{"compound": "Nb2BP", "space_group": "P63/mmc", "method": "r²SCAN", "ab-plane electron-phonon resistivity at 300 K [μΩ cm]": 30.84, "ρc (phonon-limited, 300 K) [μΩ cm]": 15.17, "electron-phonon coupling strength λ": 0.310, "electronic MFP λe (T = 300 K) [nm]": 10.66}
{"compound": "tetragonal CuAl7", "space_group": "No. 123", "system": "using the AgAl7 cell parameters", "method": "GGA-PBEsol", "ab-plane electron-phonon resistivity at 300 K [μΩ cm]": 5.593, "ρc (phonon-limited, 300 K) [μΩ cm]": 6.417, "electron-phonon coupling strength λ": 0.566, "electronic MFP λe (T = 300 K) [nm]": 11.03}
{"compound": "hexagonal WAl5", "space_group": "No. 182", "method": "r²SCAN", "ab-plane electron-phonon resistivity at 300 K [μΩ cm]": 9.832, "ρc (phonon-limited, 300 K) [μΩ cm]": 13.97, "electron-phonon coupling strength λ": 0.169, "electronic MFP λe (T = 300 K) [nm]": 23.48}
{"compound": "tetragonal Ti4WZn3", "space_group": "No. 123", "method": "r²SCAN", "ab-plane electron-phonon resistivity at 300 K [μΩ cm]": 29.96, "ρc (phonon-limited, 300 K) [μΩ cm]": 82.89, "electron-phonon coupling strength λ": 0.298, "electronic MFP λe (T = 300 K) [nm]": 5.087}
{"compound": "Nb2WMoC4", "space_group": "P3m1", "method": "r²SCAN", "ab-plane electron-phonon resistivity at 300 K [μΩ cm]": 25.44, "ρc (phonon-limited, 300 K) [μΩ cm]": 127.4, "electron-phonon coupling strength λ": 0.604, "electronic MFP λe (T = 300 K) [nm]": 4.537}
{"compound": "trigonal BaYZn2Ge2", "space_group": "No. 164", "method": "r²SCAN", "ab-plane electron-phonon resistivity at 300 K [μΩ cm]": 62.55, "ρc (phonon-limited, 300 K) [μΩ cm]": 221.0, "electron-phonon coupling strength λ": 0.627, "electronic MFP λe (T = 300 K) [nm]": 2.631}
{"compound": "tetragonal Mo3W5", "space_group": "No. 119", "method": "r²SCAN", "ab-plane electron-phonon resistivity at 300 K [μΩ cm]": 5.955, "ρc (phonon-limited, 300 K) [μΩ cm]": 5.900, "electron-phonon coupling strength λ": 0.314, "electronic MFP λe (T = 300 K) [nm]": 15.41}
{"compound": "epsilon-Ti2N", "space_group": "P42/mnm", "method": "GGA-PBEsol", "ab-plane electron-phonon resistivity at 300 K [μΩ cm]": 31.57, "ρc (phonon-limited, 300 K) [μΩ cm]": 12.04, "electron-phonon coupling strength λ": 0.311, "electronic MFP λe (T = 300 K) [nm]": 6.474}
{"compound": "hexagonal YAgSn", "space_group": "No. 187", "method": "GGA-PBEsol", "remark": "doubtful", "ab-plane electron-phonon resistivity at 300 K [μΩ cm]": 31.28, "ρc (phonon-limited, 300 K) [μΩ cm]": 117.1, "electron-phonon coupling strength λ": 0.180, "electronic MFP λe (T = 300 K) [nm]": 17.72}
{"compound": "hexagonal TaPdGe", "space_group": "No. 187", "method": "r²SCAN", "ab-plane electron-phonon resistivity at 300 K [μΩ cm]": 64.89, "ρc (phonon-limited, 300 K) [μΩ cm]": 57.78, "electron-phonon coupling strength λ": 0.942, "electronic MFP λe (T = 300 K) [nm]": 2.288}
{"compound": "rhombohedral Ca2Rh3Sb", "space_group": "No. 166", "system": "using the Ca2Rh3As cell parameters", "method": "r²SCAN", "ab-plane electron-phonon resistivity at 300 K [μΩ cm]": 35.85, "ρc (phonon-limited, 300 K) [μΩ cm]": 20.10, "electron-phonon coupling strength λ": 0.429, "electronic MFP λe (T = 300 K) [nm]": 6.778}
{"compound": "tetragonal CaAuSi3", "space_group": "No. 107", "method": "r²SCAN", "ab-plane electron-phonon resistivity at 300 K [μΩ cm]": 19.85, "ρc (phonon-limited, 300 K) [μΩ cm]": 72.52, "electron-phonon coupling strength λ": 0.655, "electronic MFP λe (T = 300 K) [nm]": 6.664}
{"compound": "rhombohedral TaNbW2C3", "space_group": "No. 160", "method": "r²SCAN", "ab-plane electron-phonon resistivity at 300 K [μΩ cm]": 45.44, "ρc (phonon-limited, 300 K) [μΩ cm]": 74.67, "electron-phonon coupling strength λ": 0.944, "electronic MFP λe (T = 300 K) [nm]": 2.389}
{"compound": "hexagonal WRu3", "space_group": "No. 194", "method": "r²SCAN", "ab-plane electron-phonon resistivity at 300 K [μΩ cm]": 37.08, "ρc (phonon-limited, 300 K) [μΩ cm]": 19.41, "electron-phonon coupling strength λ": 0.885, "electronic MFP λe (T = 300 K) [nm]": 3.338}
{"compound": "tetragonal IrRh2Zn", "space_group": "No. 119", "method": "r²SCAN", "ab-plane electron-phonon resistivity at 300 K [μΩ cm]": 10.12, "ρc (phonon-limited, 300 K) [μΩ cm]": 22.41, "electron-phonon coupling strength λ": 0.245, "electronic MFP λe (T = 300 K) [nm]": 9.267}
{"compound": "tetragonal HfGaAl", "space_group": "No. 129", "method": "r²SCAN", "ab-plane electron-phonon resistivity at 300 K [μΩ cm]": 24.35, "ρc (phonon-limited, 300 K) [μΩ cm]": 19.71, "electron-phonon coupling strength λ": 0.321, "electronic MFP λe (T = 300 K) [nm]": 8.714}
{"compound": "iridium (Ir)", "system": "(111) in-plane biaxial strain of -1.6%", "method": "GGA-PBEsol", "ab-plane electron-phonon resistivity at 300 K [μΩ cm]": 3.934, "ρc (phonon-limited, 300 K) [μΩ cm]": 3.875, "electron-phonon coupling strength λ": 0.379, "electronic MFP λe (T = 300 K) [nm]": 9.958, "experiment": "unstrained Ir (Fm-3m): resistivity = 5.1 μΩ cm (295 K, residual resistivity subtracted), resistivity = 4.7 μΩ cm (polycrystal, 273 K, handbook value), electron–phonon coupling constant = 0.33 (by McMillan's formula, from Tc and Debye temperature, assuming mu* = 0.13)"}
{"compound": "rhombohedral Y2Rh3Zn", "space_group": "No. 166", "method": "r²SCAN", "ab-plane electron-phonon resistivity at 300 K [μΩ cm]": 35.44, "ρc (phonon-limited, 300 K) [μΩ cm]": 23.87, "electron-phonon coupling strength λ": 0.517, "electronic MFP λe (T = 300 K) [nm]": 5.154}
{"compound": "ScRh3", "space_group": "P63/mmc", "method": "r²SCAN", "ab-plane electron-phonon resistivity at 300 K [μΩ cm]": 13.63, "ρc (phonon-limited, 300 K) [μΩ cm]": 13.70, "electron-phonon coupling strength λ": 0.326, "electronic MFP λe (T = 300 K) [nm]": 8.730}
{"compound": "tetragonal CuGaAl", "space_group": "No. 129", "method": "r²SCAN", "ab-plane electron-phonon resistivity at 300 K [μΩ cm]": 5.776, "ρc (phonon-limited, 300 K) [μΩ cm]": 6.356, "electron-phonon coupling strength λ": 0.355, "electronic MFP λe (T = 300 K) [nm]": 16.61}
{"compound": "tetragonal WMo2", "space_group": "No. 129", "system": "using the TaMo2 cell parameters", "method": "GGA-PBEsol", "ab-plane electron-phonon resistivity at 300 K [μΩ cm]": 6.823, "ρc (phonon-limited, 300 K) [μΩ cm]": 7.460, "electron-phonon coupling strength λ": 0.400, "electronic MFP λe (T = 300 K) [nm]": 11.61}
{"compound": "IrPdO2", "space_group": "R-3m", "method": "r²SCAN", "ab-plane electron-phonon resistivity at 300 K [μΩ cm]": 15.39, "ρc (phonon-limited, 300 K) [μΩ cm]": 633.6, "electron-phonon coupling strength λ": 0.167, "electronic MFP λe (T = 300 K) [nm]": 12.16}
{"compound": "tetragonal Au5Al", "space_group": "No. 123", "system": "using the Pt5Al cell parameters", "method": "GGA-PBEsol", "ab-plane electron-phonon resistivity at 300 K [μΩ cm]": 4.124, "ρc (phonon-limited, 300 K) [μΩ cm]": 5.212, "electron-phonon coupling strength λ": 0.209, "electronic MFP λe (T = 300 K) [nm]": 24.85}
{"compound": "trigonal In3P2As", "space_group": "No. 164", "system": "uniaxial strain ∥ [0001]: +0.5%", "method": "GGA-PBEsol", "ab-plane electron-phonon resistivity at 300 K [μΩ cm]": 29.86, "ρc (phonon-limited, 300 K) [μΩ cm]": 29.52, "electron-phonon coupling strength λ": 0.891, "electronic MFP λe (T = 300 K) [nm]": 3.956}